crystal & space group & system & lab value & method & remark & result \\
\hline
ZnMgSiO4 & Imma, #74 & B_Si center, 1 in 8 & - & r2SCAN & - & computed max. energy gap near E_F 3.545 eV; computed electronic gap between occupied and empty levels 0.000 eV \\
Bi2Br3Cl3 & - & nanosheet & - & HSE06@PBE & doubtful & conduction band minimum below the vacuum level 4.06 eV \\
ZnSnSb2 & I-42d & - & band gap 0.4 eV & HSEsol & - & computed min. direct gap 0.508 eV \\
rock-salt HfN & Fm-3m & (001) surface, 11.2 Å film & HfN (Fm-3m): work function 3.7 eV & PBEsol & - & work function Φ 2.34 eV \\
Ag4CaCdN2I2 & I4/mmm & - & - & PBE & - & computed band gap 0.00 eV \\
elemental tantalum (110) & Im-3m, #229 & 9.4 Å film & work function 4.73 eV (bcc, single crystal, (110) face) & PBE & - & work function Φ 4.76 eV \\
ThNiIn & P-62m & (10-10) surface, 6.3 Å film & - & PBEsol & - & work function Φ 3.10 eV \\
zinc-blende CdSe & F-43m & neutral Cd vacancy, 32-atom cell & - & PBE & - & mean outward NN displacement Δr around the defect -0.170 Å; maximum host-atom displacement Δr_max 0.170 Å \\
PtRh (110) & P4/mmm, #123 & 11.6 Å film & - & RPBE & doubtful: it includes the strain energy of another functional's geometry & γ_surf 1.79 J/m2 \\
SnSi3Ge4 & R3m, #160 & Al_Sn center, 1 in 4 & - & PBE & - & D(E) averaged from about 0.4 eV below to about 0.4 eV above E_F 0.079 states/eV per atom \\
Y2AsPO8 & I-4m2 & - & - & PBEsol & - & average ε_∞ 3.485; zero-frequency electronic refractive index (directional average) 1.867; optical anisotropy Δn (n_e − n_o) 0.121 \\
Ni3TeP3Cl3 & R3, #146 & nanosheet, 1 layer & - & PBE+D3(BJ) & - & cleaving energy 0.55 J/m2 \\
NiCs2O2 & I4/mmm, #139 & Li_Ni center, 1 in 5 & - & PBEsol & - & unit-cell edge length a 4.306 Å; unit-cell parameter c 13.55 Å; average of the 2 shortest interatomic distances from the doping site 1.780 Å; relative change in volume per atom -0.953 % \\
Al2Ba3Si2 & Immm, #71 & Al_Si⁰ center, 35-atom cell & - & PBEsol & - & D(E) averaged from about 0.4 eV below to about 0.4 eV above E_F 0.577 states/eV per atom \\
tetragonal bismuth(III) oxyiodide & - & nanosheet, 2 layers & bulk BiOI (P4/nmm): band gap 1.76 eV & HSEsol & - & computed band gap 2.21 eV \\
TaMoS4 & P-3m1 & Cr substituting for Ta, 1 in 6 & - & LDA & - & D(E) averaged from about 0.4 eV below to about 0.4 eV above E_F 0.317 states/eV per atom; net μ_spin per cell 0.057 Bohr magnetons; largest atomic spin magnetic moment 0.046 Bohr magnetons \\